{"compound": "θ-alumina", "system": "+1% strain along [010], no Poisson relaxation", "method": "PET-OMAD-S (machine-learned potential)", "remark": "without LO-TO splitting", "highest phonon wavenumber at q = 0 (without LO–TO splitting) [cm^-1]": 806, "experimental value": "unstrained Al2O3 (corundum, R-3c): highest zone-centre phonon = 751 cm⁻¹ (ceramic, Raman backscattering)"}
{"compound": "SnGe", "space_group": "F-43m", "method": "PET-OMAD-S (machine-learned potential)", "atomic volume [Å^3/atom]": 29}
{"compound": "CeCu2Ge2", "space_group": "I4/mmm", "system": "+1.5% biaxial strain in the (001) plane", "method": "GGA-PBE", "lattice constant a [Å]": 4.227, "c-axis length [Å]": 10.06, "theoretical density [g/cc]": 7.623, "mean nearest-neighbor separation [Å]": 2.619, "shortest Ce–neighbor distance in the first coordination shell [Å]": 3.239, "maximum distance from Ce to its first-shell neighbors [Å]": 3.285, "experimental value": "unstrained CeCu2Ge2 (CeAl2Ga2 type, I4/mmm): a = 4.172, c = 10.212 Å"}
{"compound": "CuNi", "space_group": "Pm-3m", "method": "DFT-LDA", "remark": "without LO-TO splitting", "highest phonon wavenumber at q = 0 (without LO–TO splitting) [cm^-1]": 284}
{"compound": "Ta2Mn2O7", "space_group": "Fd-3m", "system": "FM state", "method": "r²SCAN", "calculated band gap E_g [eV]": 1.9}
{"compound": "ordered Mg0.4Zn0.6O", "space_group": "R3m", "system": "-2.25% biaxial strain parallel to (11-20)", "method": "rigid-ion Morse (force field)", "E_strained − E_unstrained [meV/atom]": 7.376, "direction-averaged in-plane stress σ_ip (positive for tension) [GPa]": -4.313}
{"compound": "1T-tantalum diselenide", "system": "-2.25% biaxial strain parallel to (0001)", "method": "PBE+D3(BJ)", "lattice constant a [Å]": 3.361, "c-axis length [Å]": 6.218, "theoretical density [g/cc]": 9.252, "mean nearest-neighbor separation [Å]": 2.583, "shortest Se–neighbor distance in the first coordination shell [Å]": 2.583, "maximum distance from Se to its first-shell neighbors [Å]": 2.583, "experimental value": "unstrained TaSe2 (1T, P-3m1): a = 3.477, c = 6.263 Å, density = 8.569 g/cm³"}
{"compound": "beta-silicon nitride", "system": "+2.4% biaxial strain parallel to (0001)", "method": "GGA-PBEsol", "calculated minimum direct band gap [eV]": 4.345, "experimental value": "unstrained Si3N4 (γ, spinel, Fd-3m): band gap = 5.05 eV (direct)"}
{"compound": "D03 Fe3Ga", "space_group": "Fm-3m", "system": "spins alternating (110) planes", "method": "GGA-PBEsol", "net magnetization [μ_B/atom]": 0.0}
{"compound": "Al2ScYN4", "space_group": "Pmm2", "system": "-2.25% biaxial strain parallel to (100)", "method": "PW91", "effective mass of electrons [mₑ]": 0.35}
{"compound": "Zr2BiCsO6", "space_group": "P4/mmm", "method": "GGA-PBEsol", "effective mass of electrons [mₑ]": 0.36}
{"compound": "Mo2SSe2Te", "space_group": "P3m1", "system": "+1% biaxial strain parallel to (0001)", "method": "HSE06@PBE", "calculated minimum direct band gap [eV]": 1.897}
{"compound": "BiNd2O2", "space_group": "I4/mmm", "system": "+1% biaxial strain parallel to (001)", "method": "GGA-PBEsol", "net magnetization [μ_B/atom]": 1.2}
{"compound": "ordered GaP0.5As0.5", "space_group": "P3m1", "system": "-0.8% axial strain in the [0001] direction", "method": "PET-OMat-S+D3(BJ) (machine-learned potential)", "E_strained − E_unstrained [meV/atom]": 0.631, "uniaxial stress (+ tensile, − compressive) [GPa]": -1.199}
{"compound": "GaBPSb", "space_group": "P3m1", "system": "+1.6% biaxial strain parallel to (10-10)", "method": "HSE06@PBE", "calculated band gap E_g [eV]": 1.0}
{"compound": "Sn4Cu", "space_group": "Ccce", "system": "-2% biaxial strain parallel to (001)", "method": "DFT-LDA", "E_strained − E_unstrained [meV/atom]": 7.428, "direction-averaged in-plane stress σ_ip (positive for tension) [GPa]": -2.542}